| Crystal | Symmetry | Functional | Remark | Energy of formation [eV/atom] | lab value |
|---|---|---|---|---|---|
| B2 ScAg | - | PET-MAD (a learned potential that was trained on r²SCAN), at its own relaxed structure and not DFT's | - | -0.27 | formation enthalpy -52.5 kJ/mol |
| magnetite (iron(II,III) oxide) | #227 | revPBE+D3 | D3 may have made this false | -1.23 | formation enthalpy -1118.4 kJ/mol, or -1.6559 eV/atom (magnetite, α, 298 K) |
| Nb2CAs MAX phase | P63/mmc | vdW-DF2 | - | -0.47 | - |
| B1 yttrium antimonide | - | vdW-DF-cx | - | -1.23 | formation enthalpy -50 kcal/mol (NaCl type) |
| C15 ZrV2 | Fd-3m | revPBE+D3 | - | 0.08 | - |
| Cd4As2I3 | #205 | r²SCANh | - | -0.50 | - |
| β-selenium tetrachloride | - | PBE | it relaxed far from the starting structure | -0.40 | formation enthalpy -46 kcal/mol |
| BIBO (bismuth triborate) | - | PBEsol | - | -2.20 | - |